Calculated properties

| Compound | Symmetry | Case | Method | Remark | Result | measured |
|---|---|---|---|---|---|---|
| HfVCSi | R3m | - | DFT (PBEsol) | - | total magnetic moment per atom 0.09 Bohr magnetons per atom | - |
| AlN | F-43m | - | PET-OMat-S (machine-learned potential) | - | formation enthalpy -1.45 eV/atom | AlN (P63mc): formation enthalpy = -318 kJ/mol (298 K, Kubaschewski thermochemical tables) |
| SnHfS4 | Cmmm | - | PET-OMAD-S (machine-learned potential) | - | formation enthalpy -0.88 eV/atom | - |
| Mn5CoSiAs3 | Cmc21 | - | DFT (PBE) | - | unit-cell parameter a 3.621 Å; b lattice parameter 12.29 Å; c-axis lattice parameter 12.06 Å | - |
| wurtzite cadmium(II) telluride | P6₃mc, hexagonal | - | Stillinger-Weber (force field) | - | compression modulus 43 GPa | CdTe (zincblende, F-43m): bulk modulus = 42 GPa (powder, high-pressure XRD) |
| breithauptite (nickel monoantimonide) | - | (0001)-plane biaxial strain: +2% | DFT (PBE) | - | D(E) averaged from about 0.2 eV below to about 0.2 eV above E_F 0.611 states/eV per atom; mean magnitude of the group velocity on the Fermi surface 5.505 10⁵ m/s; strain energy 8.698 meV per atom; mean in-plane stress (negative in compression) 3.558 GPa | - |
| ScGe₂InTe₅ | P3m1, trigonal | - | rVV10 | - | lowest ω_opt(Γ) (< 0 if imaginary) -41.00 cm-1 | - |
| Pd₆Ge₂Si | P6̄, hexagonal | (0001)-plane biaxial strain: +0.5% | revPBE | - | computed band gap E_g 0.00 eV | - |
| ordered Sn₀.₂₅Ge₀.₂₅Si₀.₅O₂ | Cmm2, orthorhombic | - | r2SCAN meta-GGA | - | maximum distance from O to its first-shell neighbors 2.227 Å | - |
| KCdI3 | Pm-3m | - | r2SCAN meta-GGA | - | computed band gap E_g 0.17 eV | - |
| Fe₅ZnO₈ | F4̄3m, cubic | +2.4% [110] uniaxial strain, lateral dimensions fixed | DFT (PBE) | - | mean distance to the closest neighbouring atom 1.977 Å; distance from zinc to the closest atom in its first coordination shell 1.984 Å; maximum distance from Zn to its first-shell neighbors 1.990 Å | - |
| ordered Ga₀.₅In₀.₅As₀.₅Sb₀.₅ | R3m, rhombohedral | - | MACE-MPA-0 (machine-learned potential) | - | G_H 22.28 GPa; Young's modulus (Voigt–Reuss–Hill average) 57.81 GPa; elastic stiffness constant C11 83.87 GPa; elastic stiffness constant C12 32.62 GPa; elastic stiffness constant C13 26.07 GPa; elastic stiffness constant C33 90.90 GPa | - |
| NaZnCO₃F | P6̄m2, hexagonal | - | DFT-LDA | - | effective mass of electrons 0.43 m₀ | - |
| Ba₃HfZr₂O₉ | P4/mmm, tetragonal | - | RPBE | - | computed band gap E_g 3.28 eV | - |
| Al₅BP₆ | P3m1, trigonal | - | LAK | - | formation enthalpy -0.55 eV/atom | - |
| In2S3 | I41/amd | -1.5% biaxial strain in the (001) plane | DFT-LDA | - | effective mass of electrons 0.15 m₀ | - |
| purple plague (AuAl2) | Fm-3m | +0.8% uniaxial strain along [001] | EAM (force field) | - | lowest ω_opt(Γ) (< 0 if imaginary) 166.1 cm-1 | - |
| VNiSi | F4̄3m, cubic | [001]–[110] shear strain: +1.12% | DFT (PBE) | - | computed band gap E_g 0.00 eV | - |
| ordered W₀.₅Mo₀.₅Se₁.₅Te₀.₅ | - | ultrathin sheet, uniaxial ε = +1.5% along the shortest lattice translation | DFT (PBEsol) | doubtful | valence band maximum below the vacuum level 5.35 eV | - |
| ordered Mg₀.₅Cd₀.₂₅Zn₀.₂₅O | C2, monoclinic | - | DFT (PBEsol) | - | computed band gap E_g 1.83 eV | - |
| ZnTe | F-43m | - | MACE-MPA-0 (machine-learned potential) | without LO-TO splitting | ω_max(Γ) 166 cm-1 | highest zone-centre phonon = 177 cm⁻¹ (zinc blende, single crystal, 300 K, off-resonance Raman) |
| ordered Hf₀.₂₅Zr₀.₅Ti₀.₂₅O₂ | I4̄, tetragonal | (110)-plane biaxial strain: +0.5% | SevenNet-l3i5 (machine-learned potential) | - | volume 11.4 A^3/atom | - |
| LiScAs₂O₇ | C2, monoclinic | +2.4% uniaxial deformation along [100] | DFT (PBEsol) | - | orientationally averaged effective hole mass (harmonic average) 3.402 m₀; strain energy 1.861 meV per atom; uniaxial stress σ (positive in tension) 2.165 GPa | - |
| GeSi₂N₄ | R3m, rhombohedral | - | GFN1-xTB (tight binding) | - | volume 9.4 A^3/atom | - |
| monoclinic AlNbO4 | C2/m | +4.5% biaxial strain in the (100) plane | DFT (PBE) | - | maximum distance from Al to its first-shell neighbors 2.048 Å; strain along the (100) plane normal -3.365 % | - |
| Rb2Mg2SbBi | P4mm | -1% uniaxial strain along [001] | PET-MAD-S 1.6 (machine-learned potential) | without LO-TO splitting | ω_max(Γ) 256 cm-1 | - |
| GeHfO₄ | F4̄3m, cubic | - | DFT (PBEsol) | doubtful | mean distance to the closest neighbouring atom 1.784 Å; unit-cell parameter a 8.514 Å | - |
| ordered MoS₁.₅Se₀.₅ | P3m1, trigonal | at a pressure of 1.5 GPa | GFN1-xTB (tight binding) | doubtful: it relaxed to a cell whose proportions differ from the given one's by over 8% | volume 17.9 A^3/atom | - |
| AlHf₂NbO₈ | I4̄, tetragonal | - | r2SCAN meta-GGA | doubtful | orientationally averaged effective hole mass (harmonic average) 2.248 m₀ | - |
| BiSbS3 | - | sheet | MS2 | doubtful: it includes the strain energy of another functional's geometry | formation enthalpy -0.26 eV/atom | - |
| CoNiSi₄ | P4/mmm, tetragonal | - | DFT (PBE) | - | unit-cell parameter a 3.821 Å; c-axis lattice parameter 5.374 Å; density 4.867 g/cc; mean distance to the closest neighbouring atom 2.328 Å; distance from cobalt to the closest atom in its first coordination shell 2.323 Å; maximum distance from Co to its first-shell neighbors 2.323 Å | - |
| calcium difluoride | P4₂/mnm, tetragonal | at a pressure of 2.5 GPa | B3LYP | - | computed band gap E_g 9.34 eV | CaF2 (Fm-3m) at ambient pressure: band gap = 12.1 eV |